DFT results

When CaSiTe3 (space group No. 160) is calculated with PET-OMat-S (machine-learned potential) (remark: doubtful: it includes the strain energy of another functional's geometry), the formation energy per atom is -0.42 eV atom⁻¹.

We ran HSE06 on a sheet of Sb6Se2Te7 (space group C2/m) (2 layers) and found that its electron affinity (EA) is 4.35 eV.

We ran LDA on the monoclinic GaAlO3(100) surface (slab thickness = 17.5 Å) and found that its VBM depth below vacuum is 7.15 eV.

We ran r²SCAN on the SnPbSTe(11-20) surface (space group No. 160) (slab thickness = 11.0 Å) and found that its calculated Eg (direct) is 0.834 eV.

We ran PET-OMat-S (machine-learned potential) on Y substituting for La in RbLaS2 (space group No. 166) (sublattice concentration 1/7) and found that its substitution energy E_sub is 0.20 eV.

We ran PBE on the CoNi2Cu3(110) surface (space group No. 47) (slab thickness = 6.2 Å) and found that its average nearest-neighbour interatomic distance is 2.477 Å, its film thickness measured between the outermost atomic centers is 4.189 Å and its shortest interatomic distance is 2.419 Å.

We ran RPBE on the Ca2PbF6(10-10) surface (space group No. 164) (slab thickness = 13.9 Å) and found that its electron affinity (EA) is 1.44 eV.

We ran PBE on a sheet of GeC and found that its VBM depth below vacuum is 4.85 eV.

We ran PBE on O substituting for N (next to 3 Al and 1 In) in In3GaAl2N6 (space group No. 156) (sublattice concentration 1/18) and found that its cell length a is 3.367 Å, its lattice parameter c is 16.64 Å, its average nearest-neighbor distance at the 4-coordinate dopant site is 2.158 Å and its ΔV/V (per-atom volumes) is 1.043 %.

We ran r²SCAN on cubic CsPbCl3 (space group Pm-3m) and found that its cell length a is 5.674 Å, its density ρ is 4.059 g/cm3, its average nearest-neighbour interatomic distance is 3.072 Å and its Cl–neighbour distance averaged over the 2 closest atoms is 2.837 Å. In the lab, CsPbCl3 (Pm-3m) shows a = 5.605 Å (perovskite, high-temperature form, above 47 C) and a density of 4.168 g/cm³ (cubic perovskite, 323 K, X-ray density).

When ordered GaTe0.5Se0.5 (space group No. 160) is calculated with HSE06@PBE, the calculated band-gap energy is 0.74 eV. As measured, GaTe0.5Se0.5 (alloy, monoclinic, C2/m) has a band gap of 1.8 eV (nanostructure, photoluminescence).

We ran PBEsol on the (110) surface of Fe5Co2Ni3 (space group P2/m) (8.5 Å film) and found that its workfunction is 4.55 eV.

We ran LDA on Ca3MgSe4 (space group Pm-3m) and found that its speed of sound (longitudinal, polycrystalline) is 5.114 km s⁻¹, its shear sound speed (polycrystalline) is 3.015 km s⁻¹ and its Debye characteristic temperature from elastic data is 347.5 K.

We ran vdW-DF-cx on the (100) surface of HfO2 (space group P42/nmc) (5.3 Å film) and found that its electron affinity (EA) is 1.95 eV. In the lab, HfO2 (phase not stated) shows an electron affinity of 2.7 eV.

We ran r²SCAN on KRbSn2O3 (space group No. 166) and found that its K0 is 30 GPa.

When a sheet of In6Te2Se3S (space group No. 8) (thickness 1 layer) is calculated with r2SCAN+D3(BJ), the cleaving energy is 0.22 J m-2.

When the IrNiSi2(100) surface (space group No. 31) (slab thickness = 3.5 Å) is calculated with PET-OMat-S (machine-learned potential), the E_surf is 1.69 J m-2.

We ran RPBE on As substituting for S (next to 2 Ga and 1 Ge) in Ga4GeS8 (space group No. 12) (sublattice concentration 1/24) and found that its net spin magnetisation per cell is 1 μB and its largest local magnetic moment (spin contribution) is 0.542 μB.

We ran PET-OMat-S (machine-learned potential) on ordered CdS0.25Se0.25Te0.5 (space group No. 8) and found that its V/N is 32.0 Å3/atom.

When a neutral Nb vacancy (next to 2 C and 4 N) in Ti3Nb2CN4 (space group No. 8) (30-atom cell, chemical potentials of the pure elements) is calculated with rVV10 (remark: doubtful: it includes the strain energy of another functional's geometry), the defect formation enthalpy ΔHf is 1.66 eV.

When the neutral vacancy in t-Te (27-atom cell, chemical potentials of the pure elements) is calculated with r2SCAN+rVV10 (remark: doubtful: it includes the strain energy of another functional's geometry), the defect formation enthalpy ΔHf is 1.22 eV. Measurements on Te (P3121) find a vacancy formation energy of 0.8 eV (single crystal, approximate, from quenched-in acceptor concentration attributed to vacancies, quenching).

We ran PBEsol on Cd substituting for Al (site 2 of 2) in ScInAl4N6 (space group No. 8) (sublattice concentration 1/12) and found that its cell length a is 5.680 Å, its lattice constant b is 9.869 Å, its lattice parameter c is 5.141 Å, its average nearest-neighbor distance at the 4-coordinate dopant site is 2.184 Å and its ΔV/V (per-atom volumes) is 2.525 %.

We ran PBEsol on the AgAu2(010) surface (space group No. 71) (slab thickness = 10.2 Å) and found that its workfunction is 4.91 eV.

We ran rVV10 on a sheet of AlB3N4 and found that its VBM depth below vacuum is 5.62 eV.

When CoNi4Al5 (space group P4/mmm) is calculated with SevenNet-0 (machine-learned potential), the K0 is 172 GPa.

We ran r²SCAN on the rock-salt LaAs(110) surface (slab thickness = 11.0 Å) and found that its average DOS within approximately ±0.2 eV of the Fermi level is 0.253 states/eV per atom.

We ran LDA on ordered Sn0.375Ge0.625 (space group No. 38) and found that its average DOS within approximately ±0.4 eV of the Fermi level is 0.125 states/eV per atom.

We ran r²SCAN on SnGeSb2Te2Se3 (space group Cm) and found that its V/N is 29.9 Å3/atom.

When In substituting for Ga (site 2 of 2) in Ga3AlP4 (space group Amm2) (1 in 12) is calculated with MACE-MPA-0 (machine-learned potential), the substitution energy E_sub is 0.62 eV.

We ran PET-OMAD-S (machine-learned potential) on In3Al3Ga2As8 (space group Pm) and found that its V/N is 24.7 Å3/atom.

We ran PBE+D3(BJ) on a sheet of ordered In0.5Al0.25Ga0.25Se0.5Te0.5 (space group No. 6) (2L) and found that its average nearest-neighbour interatomic distance is 2.583 Å, its thickness between the outermost atoms is 13.67 Å and its mean interlayer spacing ⟨d⟩ is 8.404 Å.

When ordered SiSe1.5S0.5 (space group No. 5) is calculated with PBE, the K0 is 21 GPa.